{"compound": "Si3Te5S", "space_group": "P21/c", "method": "r²SCAN", "formation energy [eV atom⁻¹]": -0.2}
{"compound": "(NH4)2PbBiTe2F3", "space_group": "R3m", "method": "r²SCAN", "formation energy [eV atom⁻¹]": -0.9}
{"compound": "Na4TeO5", "space_group": "I4/m", "method": "r²SCAN", "formation energy [eV atom⁻¹]": -1.6}
{"compound": "Zr2Co", "space_group": "I4/mcm", "method": "r²SCAN", "formation energy [eV atom⁻¹]": -0.2, "observed": "formation enthalpy = -79.3 kJ/mol (by direct synthesis calorimetry)"}
{"compound": "CoMn5S4", "space_group": "Pm", "method": "r²SCAN", "formation energy [eV atom⁻¹]": -0.7}
{"compound": "Gd3ScO6", "space_group": "P21/c", "method": "r²SCAN", "formation energy [eV atom⁻¹]": -3.7}
{"compound": "TlPb", "space_group": "P63/mmc", "method": "r²SCAN", "formation energy [eV atom⁻¹]": 0.0}
{"compound": "Tl2Nb2O7", "space_group": "Ima2", "method": "r²SCAN", "formation energy [eV atom⁻¹]": -2.1}
{"compound": "ErNiZnSi2", "space_group": "I-4m2", "method": "r²SCAN", "formation energy [eV atom⁻¹]": -0.7}
{"compound": "ordered Hf0.5Zr0.5O2", "space_group": "Pmma", "method": "HSE06", "formation energy [eV atom⁻¹]": -3.6}
{"compound": "Rb3Au3Zn4", "space_group": "P21/m", "method": "r²SCAN", "formation energy [eV atom⁻¹]": -0.2}
{"compound": "Zr4Ni2N", "space_group": "Fd-3m", "method": "r²SCAN", "formation energy [eV atom⁻¹]": -0.8}
{"compound": "CdV2O4", "space_group": "I41/a", "method": "r2SCAN+U", "formation energy [eV atom⁻¹]": -2.2}
{"compound": "Y5Pd2Bi", "space_group": "I4/mcm", "method": "r²SCAN", "formation energy [eV atom⁻¹]": -0.8}
{"compound": "Cd2Se3S", "space_group": "Pc", "method": "r2SCAN+rVV10", "formation energy [eV atom⁻¹]": -0.5}
{"compound": "Mg2CdGa", "space_group": "I4/mcm", "method": "r²SCAN", "formation energy [eV atom⁻¹]": -0.1}